Simulation summary

| formula | space group | system | functional | volume [Å³ per atom] | observed |
|---|---|---|---|---|---|
| RuCu2 | Immm, No. 71 | - | r²SCAN | 12.3 | - |
| L12 Pt3In | Pm-3m, No. 221 | - | r²SCAN | 16.2 | volume 15.86 Å³/atom (diffraction) |
| Na2AgAsSe4 | I-4, No. 82 | - | rev-vdW-DF2 | 26.2 | - |
| ordered Ge0.125Si0.875 | P3m1, No. 156 | -0.5% isotropic strain within the (10-10) plane | GGA-PBEsol | 20.1 | - |
| CoCuPd8 | Cmmm | at 9 GPa | GAM | 14.4 | - |
| Ta3C2 | R-3m, No. 166 | - | r2SCAN+rVV10 | 12.7 | - |
| BaPtO3 | Cmcm, No. 63 | - | r²SCAN | 13.7 | - |
| Fr4CuBr3 | Cmmm, No. 65 | - | r²SCAN | 52.2 | - |
| Ag2CdSnSSe3 | Cm, No. 8 | - | r2SCAN50 | 26.8 | - |
| SrNi2As2 | I4/mmm, No. 139 | - | GGA-PBEsol | 17.1 | - |
| BaLaAu2As2 | P-3m1, No. 164 | - | DFT-LDA | 24.3 | - |
| AuSI | P-1, No. 2 | - | HSE06+D3(BJ) | 26.6 | - |
| CuIn | P63/mmc, No. 194 | ε_[1-100] = +3%, uniaxial | MACE-MPA-0 (machine-learned potential) | 19.4 | - |
| rock-salt InN | - | ε_[110] = -1.5%, uniaxial | GGA-PBEsol | 12.5 | unstrained InN (P63mc): volume 15.39 Å³/atom (diffraction) |
| Sc2InAlN4 | Pm, No. 6 | ε_[010] = -2%, uniaxial | r²SCAN | 13.4 | - |
| NbWAl | I4mm, No. 107 | - | DFT-LDA | 16.0 | - |